First-principles data

| crystal | space group | case | functional | remark | result | observed |
|---|---|---|---|---|---|---|
| lanthanum manganese silicide (LaMnSi2) | Cmcm | - | DFT (r2SCAN) | - | formation energy -0.65 eV atom⁻¹ | - |
| zirconium tantalum carbide (ZrTa2C) | Cmmm | - | hybrid DFT (HSE06) | - | formation energy -0.54 eV atom⁻¹ | - |
| Mg-Ag-Zn compound MgAgZn | P-6m2 | - | hybrid DFT (HSE06) | without LO-TO splitting | highest phonon wavenumber at q = 0 (without LO–TO splitting) 195 cm⁻¹ | - |
| HfSi5C6 | R3 | +3% biaxial strain parallel to (0001), zero out-of-plane strain | DFT (r2SCAN) | - | mean nearest-neighbor separation 1.931 Å; shortest Si–X distance (X in the first shell) 1.888 Å; longest Si–X distance (X = first-shell neighbor) 2.058 Å | - |
| P2Se | P21/m | - | PET-MAD-S 1.6+D3(BJ) (machine-learned potential) | - | lowest zone-centre optic mode frequency (negative when imaginary) 79.35 cm⁻¹ | - |
| W-Co compound W2Co | I4/mcm | - | DFT-LDA | - | DOS within ~0.2 eV of E_F 0.872 states/eV per atom | - |
| Au-Cu compound AuCu | Pm-3m | - | PET-OMat-S (machine-learned potential) | - | formation energy -0.06 eV atom⁻¹ | AuCu (P4/mmm): formation enthalpy = -18 kJ/mol, or -0.093 eV/atom (320 K) |
| hexagonal LiO | P63/mmc | +1.6% biaxial strain in the (0001) plane, other dimensions held | PET-OMat-S (machine-learned potential) | - | strain-induced change in total energy 2.841 meV per atom; mean in-plane stress (negative in compression) 3.324 GPa | - |
| tin ditelluride | P-3m1 | - | rVV10 | - | DOS within ~0.2 eV of E_F 0.638 states/eV per atom; mean magnitude of the group velocity on the Fermi surface 8.511 10⁵ m/s | - |
| Hf2Ti2AsSb | I4mm | - | HSE03 | - | calculated E_gap 0.00 eV | - |
| SnHf2SiO8 | Cmmm | with the lattice vectors of SnGe2SiO8 | DFT (r2SCAN) | - | mean nearest-neighbor separation 1.817 Å; mean distance d_avg of the 6 nearest atoms from the Hf site 1.975 Å | - |
| potassium silver fluoride (KAgF2) | P63/mmc | under biaxial strain of +3% in the (11-20) plane | DFT (r2SCAN) | - | average volume per atom 16.7 A^3/atom | - |